Computed values

compound, symmetry, system, method, remark, result, experimental value
SiSH2, Cm, -, rVV10, -, a-axis lattice constant 5.800 Å; unit-cell parameter b 3.349 Å; density 1.471 g/cm3; average nearest-neighbor distance 1.547 Å; β (conventional cell) 107.1 °, -
Sn2 Zn1 Zr1, P4/mmm, at 1.5 GPa, r2SCAN meta-GGA, -, a-axis lattice constant 4.474 Å; c 4.145 Å; density 7.885 g/cm3; average nearest-neighbor distance 3.050 Å; average Sn-site bond length (12 nearest neighbors) 3.088 Å, -
Ga2 In1 P3, Cmc21, -, r2SCAN meta-GGA, -, a-axis lattice constant 3.939 Å; unit-cell parameter b 20.56 Å; c 6.508 Å; density 4.375 g/cm3; average nearest-neighbor distance 2.389 Å; average distance between P and its 4 nearest neighbours 2.428 Å, -
YRu2GeSi, Fmm2, -, r2SCAN meta-GGA, -, a-axis lattice constant 5.937 Å; unit-cell parameter b 5.938 Å; c 9.677 Å; density 7.627 g/cm3; average nearest-neighbor distance 2.530 Å; average distance between Y and its 18 nearest neighbours 3.256 Å, -
Ge1 Hf1 O4, Cmmm, at 5 GPa, r2SCAN meta-GGA, -, a-axis lattice constant 6.440 Å; unit-cell parameter b 6.572 Å; c 3.029 Å; density 8.162 g/cm3; average nearest-neighbor distance 1.918 Å; shortest Ge–neighbor distance in the first coordination shell 1.865 Å, -
Ruddlesden-Popper Ba2SnO4, I4/mmm, -1.6% biaxial strain in the (001) plane, r2SCAN meta-GGA, -, a-axis lattice constant 4.092 Å; c 13.47 Å; density 6.733 g/cm3; average nearest-neighbor distance 2.236 Å; shortest O–neighbor distance in the first coordination shell 2.046 Å; largest O–ligand distance in the first coordination shell 2.085 Å, "Ba2SnO4 (I4/mmm): density 6.4 g/cm³ (nanostructure, experimental, nanocrystalline powder, hydrostatic in toluene); unstrained Ba2SnO4 (I4/mmm): a = 4.146, c = 13.29 Å (powder X-ray diffraction)"
Ge2 Rh2 Ti1, I4/mmm, -, r2SCAN meta-GGA, -, a-axis lattice constant 3.947 Å; c 10.19 Å; density 8.344 g/cm3; average nearest-neighbor distance 2.510 Å; shortest Ti–neighbor distance in the first coordination shell 3.029 Å; largest Ti–ligand distance in the first coordination shell 3.223 Å, -
Mg2 Mo3 O8, P63mc, -, r2SCAN meta-GGA, "doubtful: the cells may differ in a second way, such as a distortion that only some of them made, so their differences needn't come from the stated change", a-axis lattice constant 5.752 Å; c 10.34 Å; density 5.207 g/cm3; average nearest-neighbor distance 1.970 Å, "a = 5.763, c = 9.877 Å (293 K, diffraction)"
tetragonal MnN, -, -, r2SCAN meta-GGA, -, a-axis lattice constant 2.976 Å; c 4.145 Å; density 6.236 g/cm3; average nearest-neighbor distance 2.073 Å; shortest Mn–neighbor distance in the first coordination shell 2.073 Å; largest Mn–ligand distance in the first coordination shell 2.105 Å, "a = 2.994, c = 4.175 Å (synchrotron powder X-ray diffraction)"
RbKBr2, R-3m, -, r2SCAN meta-GGA, -, a-axis lattice constant 4.780 Å; c 23.49 Å; density 3.047 g/cm3; average nearest-neighbor distance 3.356 Å, -
ordered Ga0.875Al0.125N, P3m1, -, r2SCAN meta-GGA, -, a-axis lattice constant 3.173 Å; c 20.64 Å; density 5.784 g/cm3; average nearest-neighbor distance 1.934 Å, -
O2 Si1, P21/c, -0.8% biaxial strain in the (001) plane, r2SCAN meta-GGA, -, a-axis lattice constant 8.476 Å; unit-cell parameter b 4.961 Å; c 9.990 Å; density 2.325 g/cm3; average nearest-neighbor distance 1.612 Å; shortest Si–neighbor distance in the first coordination shell 1.611 Å, unstrained O2 Si1 (hexagonal): density 2650 kg/m³ (298 K)
CsLi2Cl3, Immm, -, HSE06 hybrid DFT, -, a-axis lattice constant 4.520 Å; unit-cell parameter b 5.264 Å; c 12.45 Å; density 2.838 g/cm3; average nearest-neighbor distance 2.592 Å; average distance between Cs and its 8 nearest neighbours 3.557 Å, -
ferroelectric LiTaO3, -, -3% uniaxial strain along [0001], r2SCAN meta-GGA, -, a-axis lattice constant 5.183 Å; c 13.39 Å; density 7.546 g/cm3; average nearest-neighbor distance 1.938 Å; shortest Ta–neighbor distance in the first coordination shell 1.913 Å; largest Ta–ligand distance in the first coordination shell 2.053 Å, "unstrained LiTaO3 (R3c): a = 5.151, c = 13.773 Å (single crystal, 298 K, near-stoichiometric composition), density 7.35 g/cm³ (powder, 293 K)"
Ta2NbSi, Ama2, +0.5% biaxial strain in the (010) plane, r2SCAN meta-GGA, -, a-axis lattice constant 5.169 Å; unit-cell parameter b 7.145 Å; c 7.216 Å; density 12.03 g/cm3; average nearest-neighbor distance 2.605 Å; shortest Nb–neighbor distance in the first coordination shell 2.499 Å, -
ZrRhNiIn, F-43m, -, r2SCAN meta-GGA, -, a-axis lattice constant 6.391 Å; density 9.356 g/cm3; average nearest-neighbor distance 2.767 Å, -
N2SeS2O2, C2/c, -, r²SCAN+D3(BJ), -, a-axis lattice constant 16.19 Å; unit-cell parameter b 4.450 Å; c 6.946 Å; density 2.722 g/cm3; average nearest-neighbor distance 1.536 Å; β (conventional cell) 97.93 °, -
Ag1 Al1 S2, P3m1, -0.8% biaxial strain in the (11-20) plane, HSE06 hybrid DFT, -, a-axis lattice constant 3.501 Å; c 6.799 Å; density 4.545 g/cm3; average nearest-neighbor distance 2.394 Å; shortest Al–neighbor distance in the first coordination shell 2.362 Å; largest Al–ligand distance in the first coordination shell 2.466 Å, "unstrained Ag1 Al1 S2 (chalcopyrite, I-42d): density 3.94 g/cm³; unstrained Ag1 Al1 S2 (P3m1): a = 3.5, c = 6.84 Å (diffraction)"
AuS2Cl, C2221, -, r²SCAN+D3(BJ), -, a-axis lattice constant 8.264 Å; unit-cell parameter b 11.05 Å; c 4.266 Å; density 5.056 g/cm3; average nearest-neighbor distance 2.170 Å; average distance between Au and its 4 nearest neighbours 2.411 Å, -
Ge3 Ti2 Zn1, Amm2, -1% biaxial strain in the (100) plane, r2SCAN meta-GGA, -, a-axis lattice constant 3.694 Å; unit-cell parameter b 3.634 Å; c 13.83 Å; density 6.780 g/cm3; average nearest-neighbor distance 2.609 Å; shortest Ti–neighbor distance in the first coordination shell 2.614 Å, -
TiZn5, P2/m, -, r2SCAN meta-GGA, -, a-axis lattice constant 3.911 Å; unit-cell parameter b 3.987 Å; c 5.887 Å; density 7.182 g/cm3; average nearest-neighbor distance 2.634 Å; average distance between Ti and its 12 nearest neighbours 2.747 Å, -
Hf1 Mg1 N2, I41/amd, -, DFT (PBEsol), -, a-axis lattice constant 4.398 Å; c 9.083 Å; density 8.724 g/cm3; average nearest-neighbor distance 2.184 Å, -
B2 Co1 Mo2, Immm, -, r2SCAN meta-GGA, -, a-axis lattice constant 3.155 Å; unit-cell parameter b 4.538 Å; c 7.078 Å; density 8.930 g/cm3; average nearest-neighbor distance 2.087 Å; shortest B–neighbor distance in the first coordination shell 1.866 Å, "a = 3.166, b = 4.568, c = 7.091 Å (powder XRD, on the paper's own axes)"
C1 Si1, Imm2, -0.8% biaxial strain in the (100) plane, r2SCAN meta-GGA, -, a-axis lattice constant 3.099 Å; unit-cell parameter b 9.313 Å; c 4.464 Å; density 3.101 g/cm3; average nearest-neighbor distance 1.756 Å; shortest Si–neighbor distance in the first coordination shell 1.893 Å, "unstrained C1 Si1 (α, P63mc): density 3190 kg/m³ (ceramic)"